γ-InSe (R3m) was studied in rev-vdW-DF2, where its volume equals 29.9 Å³ per atom. Within DFT (PBEsol), GaAl3AsSb3 (R3m) is found to have a volume of 27.4 Å³ per atom. Ba3SrNb2O9 (P-3m1) (uniaxial [11-20] strain of +2%) was studied in DFT (r2SCAN), where its volume equals 15.8 Å³ per atom. In the lab, unstrained Ba3SrNb2O9 (P63/mmc) shows a volume of 16.33 Å³/atom (diffraction). ScTiFeRe3 (R3m) was studied in MACE-MPA-0 (machine-learned potential), where its volume equals 16.2 Å³ per atom. sodium nitrite (NaNO2) (Imm2) (at a pressure of 10 GPa) was studied in DFT (PBEsol), where its volume equals 10.6 Å³ per atom. As measured, NaNO2 (Imm2) at ambient pressure has a volume of 13.92 Å³/atom (diffraction). LaSc2AlN4 (Pmmm) was studied in DFT (r2SCAN), where its volume equals 12.5 Å³ per atom. Within DFT (r2SCAN), Ga5AlPSb5 (P3m1) is found to have a volume of 27.5 Å³ per atom. Cd3ZnSe3Te (Pm) ((010) plane strained biaxially by -1.6%) was studied in Stillinger-Weber (force field), where its volume equals 27.3 Å³ per atom.